How well do first-principles methods describe KNH2SeO3 (P21/c)?

Volume: calculated: r2SCAN+rVV10 13.07 Å³/atom | experiment: 13.79 Å³/atom (298 K, diffraction)